Computed values

MACE-MPA-0 (machine-learned potential) run on Be12Ti in I4/mmm, +2.25% biaxial strain in the (100) plane finished: average volume per atom = 8.9 Å3/atom
PBE run on Zn5S4Se in R3m, -2.25% uniaxial strain along [11-20], other dimensions held finished: CBM effective mass = 0.16 mₑ
PET-OMat-S (machine-learned potential) run on orthorhombic In8CuAu in C222, -4.5% biaxial strain in the (001) plane finished: energy relative to the unstrained structure = 16.44 meV per atom, direction-averaged in-plane stress σ_ip (positive for tension) = -2.189 GPa
LDA run on GaSbP2 in P-4m2 finished: theoretical band gap E_g = 0.00 eV
PBE+D3(BJ) run on orthorhombic AuAgLi3Cl5 in Imm2 finished: lowest q = 0 optical phonon frequency ν_opt (minus sign if imaginary) = -30.58 1/cm
rSCAN run on monoclinic HfNiLi2S4 in P2/m (remark: doubtful: the gap is so narrow that the bands may be inverted) finished: orientationally averaged effective hole mass (harmonic average) = 1.417 mₑ
LDA run on trigonal ZnMgSSe in P3m1 finished: theoretical band gap E_g = 1.73 eV
SevenNet-l3i5 (machine-learned potential) run on trigonal Mo3Hf3C4Si2 in P-3m1 finished: E_f = -0.51 eV atom⁻¹
PBEsol run on β-SbO2, +1.5% uniaxial strain along [100] finished: average volume per atom = 12.9 Å3/atom [lab value: unstrained SbO2 (C2/c): volume 12.66 Å³/atom (diffraction)]
SevenNet-0 (machine-learned potential) run on tetragonal V4TiSi3 in I4/mcm, -1.5% biaxial strain in the (001) plane finished: energy relative to the unstrained structure = 7.247 meV per atom, direction-averaged in-plane stress σ_ip (positive for tension) = -6.038 GPa
MACE-MPA-0+D3(BJ) (machine-learned potential) run on Al4HfTiO10 in Amm2, +1.2% biaxial strain in the (001) plane finished: average volume per atom = 10.8 Å3/atom
PBEsol run on rhombohedral NbTaC2 in R-3m finished: E_f = -0.66 eV atom⁻¹